- rutile ZnF2 in P42/mnm: r2SCAN-L mean atomic volume 11.7 Å3/atom [measured: volume = 11.56 Å³/atom (293 K, diffraction)]
- LaRhO3 in Pnma: hybrid DFT (HSE06) mean atomic volume 12.4 Å3/atom [measured: volume = 12.43 Å³/atom (294 K, diffraction)]
- helvite (Mn4Be3Si3O12S): r2SCAN+rVV10 mean atomic volume 12.2 Å3/atom [measured: volume = 12.14 Å³/atom (diffraction)]
- cubic La2O3 in Ia-3: DFT (r2SCAN) mean atomic volume 18.4 Å3/atom [measured: volume = 18.62 Å³/atom (diffraction)]
- NaCl-type ThS: RPBE mean atomic volume 23.7 Å3/atom [measured: volume = 22.80 Å³/atom (diffraction)]
- Ni12LaB6 in Cmc2_1: DFT (LDA) mean atomic volume 9.8 Å3/atom [measured: volume = 10.37 Å³/atom (diffraction)]
- BaV2O6·H2O in P2_12_12_1: B3LYP (remark: it relaxed far from the starting structure) mean atomic volume 14.8 Å3/atom
- MnPSe3 in R-3: DFT (r2SCAN) mean atomic volume 24.7 Å3/atom
- hcp Re: MS2 mean atomic volume 14.5 Å3/atom [measured: volume = 14.71 Å³/atom (diffraction)]
- Cu3KS2 in C2/m: B3LYP (remark: it relaxed far from the starting structure) mean atomic volume 20.7 Å3/atom [measured: volume = 18.23 Å³/atom (diffraction)]
- HgGdCsSe3 in Cmcm: r2SCAN0 mean atomic volume 32.2 Å3/atom [measured: volume = 30.58 Å³/atom (153 K, diffraction)]
- full-Heusler TiRu2Ge: PET-MAD (a learned potential that was trained on r2SCAN), at its own relaxed structure and not DFT's mean atomic volume 13.8 Å3/atom
- alpha-BeBr2: OFR2 mean atomic volume 26.7 Å3/atom [measured: volume = 26.77 Å³/atom (diffraction)]
- cubic InP in F-43m: DFT (LDA) mean atomic volume 24.7 Å3/atom [measured: volume = 25.41 Å³/atom (diffraction)]
- LiCu3TiS4 in P-43m: PBE+D3 mean atomic volume 17.6 Å3/atom
- RbSc(SeO3)2 in P63mc: DFT (PBE) mean atomic volume 17.8 Å3/atom [measured: volume = 16.57 Å³/atom (298 K, diffraction)]